{"compound": "GeSi2Ti5", "space_group": "Fmmm, #69", "system": "tin-on-silicon substitution (Sn_Si), 1 in 8", "method": "PET-OMat-S (machine-learned potential)", "substitution energy [eV]": 1.88}
{"compound": "ordered Ga0.25Al0.75As", "space_group": "P3m1, #156", "system": "tin-on-gallium substitution (Sn_Ga) (site 2 of 2), 12.5% Sn", "method": "DFT (PBEsol)", "calculated largest gap near EF [eV]": 0.692, "calculated energy of the lowest unoccupied state relative to the highest occupied state [eV]": 0.000, "measured": "undoped Ga0.25Al0.75As (alloy, F-43m): band gap 2.0 eV (300 K, indirect, Schottky barrier photoresponse)"}
{"compound": "Ni4P2Ti(001)", "space_group": "P42/mnm, #136", "system": "5.3 Å film", "method": "r2SCAN meta-GGA", "specific surface energy [J/m²]": 2.12}
{"compound": "Br3GeIn(10-10)", "space_group": "R-3, #148", "system": "8.4 Å film", "method": "r2SCAN meta-GGA", "ionization potential [eV]": 5.72}
{"compound": "CoRhTaZn", "space_group": "I-4m2, #119", "method": "PET-OMat-S (machine-learned potential)", "V/N [Å^3/atom]": 14.0}
{"compound": "Au6LuY", "space_group": "Pmm2, #25", "method": "WC", "calculated electronic band gap [eV]": 0.00}
{"compound": "Na2SrO2", "space_group": "P-3m1", "system": "(11-20) surface, 7.5 Å film", "method": "TM", "ionization potential [eV]": 3.62}
{"compound": "NiAs-type aluminum arsenide", "space_group": "P63/mmc, #194", "system": "silicon-on-aluminum substitution (Si_Al), 1 in 18", "method": "r2SCAN meta-GGA", "density of states N(E) averaged over approximately EF ± 0.4 eV [states/eV per atom]": 0.161}
{"compound": "tetragonal germanium phosphide", "method": "r2SCAN meta-GGA", "V/N [Å^3/atom]": 17.9, "measured": "GeP (C2/m): volume 20.75 Å³/atom (90 K, diffraction)"}
{"compound": "hexagonal magnesium boron nitride", "system": "platinum-on-boron substitution (Pt_B), 1 in 6", "method": "DFT (PBEsol)", "substitution energy [eV]": 4.41}
{"compound": "MoCrPt14", "space_group": "P4/mmm", "system": "neutral Pt vacancy (site 3 of 5), 32-atom cell", "method": "BEEF-vdW", "remark": "doubtful", "net μ_spin per cell [Bohr magnetons]": 4.512}
{"compound": "Br2CsTl", "space_group": "R-3m, #166", "system": "sulfur-on-bromine substitution (S_Br), 1 in 14", "method": "SCAN+rVV10", "net μ_spin per cell [Bohr magnetons]": 0.995, "largest local magnetic moment (spin contribution) [Bohr magnetons]": 0.358}
{"compound": "μ-Fe6Nb7(10-11)", "system": "8.4 Å film", "method": "r2SCAN meta-GGA", "magnetic moment [μB per atom]": 1.11}
{"compound": "Hf2InPt2Sb", "space_group": "I-42d, #122", "method": "LAK", "remark": "doubtful: it includes the strain energy of another functional's geometry", "enthalpy of formation [eV per atom]": -1.01}
{"compound": "AlCuTi", "space_group": "P-6m2, #187", "method": "DFT (PBEsol)", "V/N [Å^3/atom]": 14.4}
{"compound": "MoNb2W8(001)", "space_group": "C2/m, #12", "system": "6.8 Å film", "method": "r2SCAN meta-GGA", "density of states N(E) averaged over approximately EF ± 0.2 eV [states/eV per atom]": 0.929}
{"compound": "FeSi4As2P2", "space_group": "P1", "method": "r2SCAN meta-GGA", "V/N [Å^3/atom]": 16.8}
{"compound": "SrPt2In2", "space_group": "C2/m", "method": "DFT (PBEsol)", "V/N [Å^3/atom]": 23.4}
{"compound": "AgIn3(11-20)", "space_group": "P-6m2, #187", "system": "8.1 Å film", "method": "r2SCAN meta-GGA", "remark": "doubtful: the cells may differ in a second way, such as a distortion that only some of them made, so their differences needn't come from the stated change", "work function Φ [eV]": 4.04}
{"compound": "NaSe8Ti5", "space_group": "C2/m, #12", "system": "neutral selenium monovacancy (V_Se) (site 4 of 4), 28-atom cell", "method": "DFT (PBEsol)", "density of states N(E) averaged over approximately EF ± 0.4 eV [states/eV per atom]": 0.699}
{"compound": "BaIrPdO6", "space_group": "P312", "system": "neutral Ba interstitial, 27-atom cell", "method": "r2SCAN meta-GGA", "largest host-atom relaxation distance [Å]": 0.463}
{"compound": "NbSn2(001)", "space_group": "I4/mmm, #139", "system": "9.3 Å film", "method": "PET-OMat-S (machine-learned potential)", "specific surface energy [J/m²]": 0.82}
{"compound": "Hf2VSnSe8", "space_group": "P2/m", "method": "r²SCAN+rVV10", "remark": "not the ground state", "magnetic moment [μB per atom]": 0.10}
{"compound": "Sr2Pd3CuSb4", "space_group": "P-4m2", "system": "Bi substituting for Sb (site 3 of 3), 1 in 16", "method": "r²SCAN+SOC", "density of states N(E) averaged over approximately EF ± 0.4 eV [states/eV per atom]": 0.381}